First-principles data

Within PET-OMAD-S (machine-learned potential), GeSi4C5 in R3m is found to have a lowest Γ-point phonon frequency excluding acoustic modes (imaginary reported as negative) of 129.1 cm⁻¹.

AgSrLaTeO6 in F-43m was studied in GGA-PBE, where its average volume per atom equals 14.7 A^3/atom.

Within PBE0, Pb4S3Se in R-3m (under uniaxial strain of -0.8% in the [0001] direction) is found to have a calculated minimum direct band gap of 1.450 eV.

Zr2W2C3 in R3m ((0001) biaxial strain, ε_∥ = +1%, ε_⊥ = 0) was studied in r²SCAN, where its average nearest-neighbor distance ⟨d_NN⟩ equals 2.206 Å, its shortest W–neighbor distance in the first coordination shell equals 2.118 Å and its longest W–X distance (X = first-shell neighbor) equals 2.148 Å.

Within PET-MAD-S 1.6 (machine-learned potential), Nb3Te4 in P6_3/m is found to have an average volume per atom of 26.5 A^3/atom. When it is measured, the volume is 25.69 Å³/atom (diffraction).

Ga2AlBN4 in Pmm2 was studied in r²SCAN+D3(BJ), where its unit cell dimension a equals 3.016 Å, its length of lattice vector b equals 6.029 Å, its c equals 5.287 Å, its crystal density equals 4.028 g cm⁻³ and its average nearest-neighbor distance ⟨d_NN⟩ equals 1.686 Å.

Within GGA-PBE, Fe3Co2Pt in P4/mmm is found to have a unit cell dimension a of 2.764 Å, a c of 9.678 Å, a crystal density of 10.79 g cm⁻³ and an average nearest-neighbor distance ⟨d_NN⟩ of 2.494 Å.

Within LDA (VWN), Mn3Fe5 in Cmm2 is found to have a near-Fermi-level density of states (DOS, window half-width ≈ 0.2 eV) of 1.383 states/eV per atom, a spin polarization ratio near the Fermi energy of 37.95 % and a maximum site-projected spin moment of 2.134 μB.

Cd2WC2 in Imm2 was studied in GGA-PBEsol (remark: doubtful), where its near-Fermi-level density of states (DOS, window half-width ≈ 0.2 eV) equals 0.192 states/eV per atom.

Within LAK, LuScTaNbO8 in P2 (+4.5% biaxial strain in the (010) plane) is found to have a calculated minimum direct band gap of 3.867 eV.

NiAs-type PtSn in P63/mmc was studied in r²SCAN, where its average volume per atom equals 20.2 A^3/atom. As measured, it has a volume of 19.81 Å³/atom (diffraction).

K2TaNbO6 in P4/mmm (shear strain of +5.4% between the [001] and [100] directions) was studied in GGA-PBE (remark: doubtful), where its conduction-band effective mass equals 0.39 m0.